Simulation summary

When Ta2Se3 in #11 ((010) in-plane biaxial strain of -3%, no out-of-plane cell relaxation) is calculated with PET-OMat-S (machine-learned potential) (remark: without LO-TO splitting), the highest zone-center phonon frequency is 286 cm⁻¹.
When AlWO4 in #65 ((010)-plane biaxial strain: +3.6%) is calculated with r2SCAN (remark: without LO-TO splitting), the highest zone-center phonon frequency is 821 cm⁻¹.
When lithia (Li2O) in #136 (-1.5% axial strain in the [100] direction) is calculated with PBEsol (remark: without LO-TO splitting), the highest zone-center phonon frequency is 697 cm⁻¹. Experimentally, unstrained Li2O (antifluorite, Fm-3m) has a highest zone-centre phonon of 520 cm⁻¹ (powder, Raman spectroscopy).
We ran GAM on In3AlAs2Sb2 in P3m1 (remark: without LO-TO splitting) and found that its highest zone-center phonon frequency is 308 cm⁻¹.
We ran HSE06 on RbBrCl2 in #166 (remark: without LO-TO splitting) and found that its highest zone-center phonon frequency is 282 cm⁻¹.
When NaCl-type barium monotelluride (pressure: 2 GPa) is calculated with PBEsol (remark: without LO-TO splitting), the highest zone-center phonon frequency is 107 cm⁻¹.
We ran LDA on BiAuRb2 in #63 (remark: without LO-TO splitting) and found that its highest zone-center phonon frequency is 166 cm⁻¹.
When RbRaF6 in Pm-3 is calculated with PBEsol (remark: without LO-TO splitting), the highest zone-center phonon frequency is 330 cm⁻¹.
We ran HSE06 on Au3Cu in P4/mmm (remark: without LO-TO splitting) and found that its highest zone-center phonon frequency is 184 cm⁻¹.
We ran HSE06 on ZnCd2SeTe2 in #119 (+1.2% [001]/[100] shear strain) (remark: without LO-TO splitting) and found that its highest zone-center phonon frequency is 186 cm⁻¹.
We ran PBEsol on half-Heusler ZrIrAs in F-43m (remark: without LO-TO splitting) and found that its highest zone-center phonon frequency is 221 cm⁻¹.
We ran PET-OMat-S (machine-learned potential) on ordered Cu2Si0.5Ge0.5Se3 in #8 (remark: without LO-TO splitting) and found that its highest zone-center phonon frequency is 391 cm⁻¹.
When SnSb4Te7 in #164 is calculated with r2SCAN+rVV10 (remark: without LO-TO splitting), the highest zone-center phonon frequency is 170 cm⁻¹.
We ran HSE06 on Cd3STe2 in #44 ((001) in-plane biaxial strain of -3%, no out-of-plane cell relaxation) (remark: without LO-TO splitting) and found that its highest zone-center phonon frequency is 283 cm⁻¹.
We ran r2SCAN on AlLaSi in #187 (remark: without LO-TO splitting) and found that its highest zone-center phonon frequency is 420 cm⁻¹. Experimentally, AlLaSi (body-centered tetragonal, LaPtGe-type, I41md) has a highest zone-centre phonon of 422 cm⁻¹ (single crystal, 300 K, polarized Raman spectroscopy).
When L21 AlFe2Ta (pressure: 16 GPa) is calculated with PBEsol (remark: without LO-TO splitting), the highest zone-center phonon frequency is 380 cm⁻¹.
When ordered SnS0.5SeTe0.5 in #156 is calculated with LDA (remark: doubtful: it relaxed to a cell whose proportions differ from the given one's by over 8%; without LO-TO splitting), the highest zone-center phonon frequency is 280 cm⁻¹.
When AlAu2Mg in #123 is calculated with PBEsol (remark: without LO-TO splitting), the highest zone-center phonon frequency is 275 cm⁻¹.
We ran r2SCAN on InCdCuS3 in #8 (remark: without LO-TO splitting) and found that its highest zone-center phonon frequency is 331 cm⁻¹.
We ran PET-MAD-S 1.6 (machine-learned potential) on AgAuSc in #107 (+2% axial strain in the [110] direction) (remark: without LO-TO splitting) and found that its highest zone-center phonon frequency is 218 cm⁻¹.
When NiMnTaTi in #216 ((001) in-plane biaxial strain of +1%, no out-of-plane cell relaxation) is calculated with HSE06 (remark: without LO-TO splitting), the highest zone-center phonon frequency is 260 cm⁻¹.
We ran PBEsol on YRbTe2 in #164 (remark: without LO-TO splitting) and found that its highest zone-center phonon frequency is 184 cm⁻¹.
We ran PBEsol on WPtRh in P4/nmm (on the lattice of WPtCu) (remark: without LO-TO splitting) and found that its highest zone-center phonon frequency is 274 cm⁻¹.
We ran PET-MAD-S 1.6 (machine-learned potential) on Fr2WOCl5 in I4mm (+2% biaxial strain in the (001) plane) (remark: without LO-TO splitting) and found that its highest zone-center phonon frequency is 970 cm⁻¹.
When HfTaWMo in Pmmm (on the lattice of TiTaWMo) is calculated with HSEsol (remark: without LO-TO splitting), the highest zone-center phonon frequency is 236 cm⁻¹.
We ran r2SCAN on ordered In0.5Ga0.5As0.5Sb0.5 in #156 (remark: without LO-TO splitting) and found that its highest zone-center phonon frequency is 221 cm⁻¹.
We ran HSE06 on Mn2SrBa2O8 in #166 ((0001)-plane biaxial strain: -1.5%) (remark: without LO-TO splitting) and found that its highest zone-center phonon frequency is 895 cm⁻¹.
We ran PBEsol on AuPbSnBr7 in #1 (remark: without LO-TO splitting) and found that its highest zone-center phonon frequency is 241 cm⁻¹.
When ZrBa2GeO6 in #225 is calculated with PBEsol (remark: without LO-TO splitting), the highest zone-center phonon frequency is 742 cm⁻¹.
When NiPdF6 in #148 (+1.5% [0001]/[11-20] shear strain) is calculated with r2SCAN (remark: without LO-TO splitting), the highest zone-center phonon frequency is 576 cm⁻¹.
When Ga2RhMg3 in #71 is calculated with PBEsol (remark: without LO-TO splitting), the highest zone-center phonon frequency is 300 cm⁻¹.
We ran BEEF-vdW on AuPdZr4 in #123 (remark: without LO-TO splitting) and found that its highest zone-center phonon frequency is 215 cm⁻¹.